| Compound | Space group | Theory | Remark | Result | measured |
|---|---|---|---|---|---|
| barium oxalate | P1̄ | r2SCAN | - | linear pressure coefficient of Eg -91.9 meV/GPa; calculated derivative of the band gap with respect to ln V 2.94 eV; modulus of hydrostatic compression 32.0 GPa | - |
| AlSiAsSe | P3m1 | r²SCAN+rVV10 | - | linear pressure coefficient of Eg -320 meV/GPa; calculated derivative of the band gap with respect to ln V 7.82 eV; calculated volume deformation potential of the minimum direct band gap 2.84 eV; modulus of hydrostatic compression 24.5 GPa | - |
| GdCsS₂ | P6₃/mmc | r²SCAN+rVV10 | - | linear pressure coefficient of Eg -39.2 meV/GPa; calculated derivative of the band gap with respect to ln V 1.80 eV; calculated volume deformation potential of the minimum direct band gap 1.80 eV; log-log slope of magnetic moment versus volume 0.01; modulus of hydrostatic compression 46.0 GPa | - |
| MgNiF6 | R-3 | r²SCAN+U | - | linear pressure coefficient of Eg 17.6 meV/GPa; calculated derivative of the band gap with respect to ln V -0.74 eV; calculated volume deformation potential of the minimum direct band gap -0.74 eV; modulus of hydrostatic compression 42.0 GPa | - |
| barium manganate(V) | R3̄m | r²SCAN+U | - | linear pressure coefficient of Eg 0.1 meV/GPa; calculated derivative of the band gap with respect to ln V -0.01 eV; calculated volume deformation potential of the minimum direct band gap -0.03 eV; log-log slope of magnetic moment versus volume 0.12; modulus of hydrostatic compression 78.4 GPa | - |
| cubic neodymium(III) oxide | - | r2SCAN | 4f levels left out | linear pressure coefficient of Eg 24.5 meV/GPa; calculated derivative of the band gap with respect to ln V -3.26 eV; calculated volume deformation potential of the minimum direct band gap -3.42 eV; modulus of hydrostatic compression 133 GPa | Nd2O3 (P-3m1): bulk modulus 142 GPa (XRD under pressure) |
| NbSrCsS₄ | P2₁/m | r²SCAN+rVV10 | - | linear pressure coefficient of Eg -57.4 meV/GPa; calculated derivative of the band gap with respect to ln V 1.08 eV; calculated volume deformation potential of the minimum direct band gap 0.47 eV; modulus of hydrostatic compression 18.8 GPa | - |
| cubic double perovskite TaCrSr₂O₆ | - | r²SCAN+U | - | linear pressure coefficient of Eg -23.6 meV/GPa; calculated derivative of the band gap with respect to ln V 4.30 eV; calculated volume deformation potential of the minimum direct band gap 3.74 eV; log-log slope of magnetic moment versus volume 0.21; modulus of hydrostatic compression 182 GPa | - |
| V₃O₅F | Pmn2₁ | r²SCAN+U | - | linear pressure coefficient of Eg -11.6 meV/GPa; calculated derivative of the band gap with respect to ln V 2.14 eV; calculated volume deformation potential of the minimum direct band gap 2.01 eV; log-log slope of magnetic moment versus volume 0.23; modulus of hydrostatic compression 185 GPa | - |
| C₁₂H₂₆N₂O₁₀ | P1̄ | r²SCAN+rVV10 | - | linear pressure coefficient of Eg -36.0 meV/GPa; calculated derivative of the band gap with respect to ln V 0.55 eV; calculated volume deformation potential of the minimum direct band gap 0.44 eV; modulus of hydrostatic compression 15.4 GPa | - |
| YCaBaSbO₆ | F4̄3m | r2SCAN | - | linear pressure coefficient of Eg 62.1 meV/GPa; calculated derivative of the band gap with respect to ln V -9.14 eV; calculated volume deformation potential of the minimum direct band gap -9.14 eV; modulus of hydrostatic compression 147 GPa | - |
| BiScO3 | C2/c | r2SCAN | - | linear pressure coefficient of Eg -27.6 meV/GPa; calculated derivative of the band gap with respect to ln V 2.61 eV; calculated volume deformation potential of the minimum direct band gap 3.23 eV; modulus of hydrostatic compression 94.6 GPa | - |
| ordered SrTe₀.₇₅Se₀.₂₅ | P2/c | r²SCAN+rVV10 | - | linear pressure coefficient of Eg -64.5 meV/GPa; calculated derivative of the band gap with respect to ln V 2.50 eV; calculated volume deformation potential of the minimum direct band gap 2.50 eV; modulus of hydrostatic compression 38.7 GPa | - |
| FeMnSbO₆ | P4₂nm | r²SCAN+U | - | linear pressure coefficient of Eg 34.0 meV/GPa; calculated derivative of the band gap with respect to ln V -7.36 eV; calculated volume deformation potential of the minimum direct band gap -6.50 eV; log-log slope of magnetic moment versus volume 0.25; modulus of hydrostatic compression 216 GPa | - |
| K4BeP2 | R-3m | r²SCAN+rVV10 | - | linear pressure coefficient of Eg 151 meV/GPa; calculated derivative of the band gap with respect to ln V -3.02 eV; calculated volume deformation potential of the minimum direct band gap -3.34 eV; modulus of hydrostatic compression 19.9 GPa | - |
| BaMnSiSe4 | P21/m | r²SCAN+rVV10 | - | linear pressure coefficient of Eg 22.7 meV/GPa; calculated derivative of the band gap with respect to ln V -0.79 eV; calculated volume deformation potential of the minimum direct band gap -0.26 eV; log-log slope of magnetic moment versus volume 0.07; modulus of hydrostatic compression 34.8 GPa | - |
| Cu₂Sr₄BaN₄ | P4/ncc | r2SCAN | - | linear pressure coefficient of Eg -4.4 meV/GPa; calculated derivative of the band gap with respect to ln V 0.25 eV; calculated volume deformation potential of the minimum direct band gap 0.52 eV; modulus of hydrostatic compression 55.9 GPa | - |
| HoAl3(BO3)4 | R32 | r2SCAN | 4f levels left out | linear pressure coefficient of Eg 11.8 meV/GPa; calculated derivative of the band gap with respect to ln V -2.33 eV; calculated volume deformation potential of the minimum direct band gap -2.30 eV; modulus of hydrostatic compression 198 GPa | - |
| Mg2FeH6 | Fm-3m | r2SCAN | - | linear pressure coefficient of Eg 11.0 meV/GPa; calculated derivative of the band gap with respect to ln V -0.94 eV; calculated volume deformation potential of the minimum direct band gap -0.94 eV; modulus of hydrostatic compression 85.4 GPa | bulk modulus 75.4 GPa (powder, high-pressure synchrotron X-ray diffraction) |
| C₈H₂₀BNaO₄ | P2₁2₁2 | r²SCAN+rVV10 | - | linear pressure coefficient of Eg 173 meV/GPa; calculated derivative of the band gap with respect to ln V -1.60 eV; calculated volume deformation potential of the minimum direct band gap -1.59 eV; modulus of hydrostatic compression 9.2 GPa | - |
| Ba3SrS4 | P4/mmm | r²SCAN+rVV10 | - | linear pressure coefficient of Eg -38.7 meV/GPa; calculated derivative of the band gap with respect to ln V 1.86 eV; calculated volume deformation potential of the minimum direct band gap 1.86 eV; modulus of hydrostatic compression 48.0 GPa | - |
| VCrGa | I4mm | r2SCAN | - | linear pressure coefficient of Eg 13.8 meV/GPa; calculated derivative of the band gap with respect to ln V -1.68 eV; calculated volume deformation potential of the minimum direct band gap 2.39 eV; log-log slope of magnetic moment versus volume 1.89; modulus of hydrostatic compression 121 GPa | - |
| ZrMgSe₂ | P6₃/mmc | r2SCAN | - | linear pressure coefficient of Eg 2.2 meV/GPa; calculated derivative of the band gap with respect to ln V -0.19 eV; calculated volume deformation potential of the minimum direct band gap -1.82 eV; modulus of hydrostatic compression 89.7 GPa | - |
| ThCaRb₂Se₄ | P2/m | r²SCAN+rVV10 | - | linear pressure coefficient of Eg -35.4 meV/GPa; calculated derivative of the band gap with respect to ln V 1.30 eV; calculated volume deformation potential of the minimum direct band gap 1.67 eV; modulus of hydrostatic compression 36.6 GPa | - |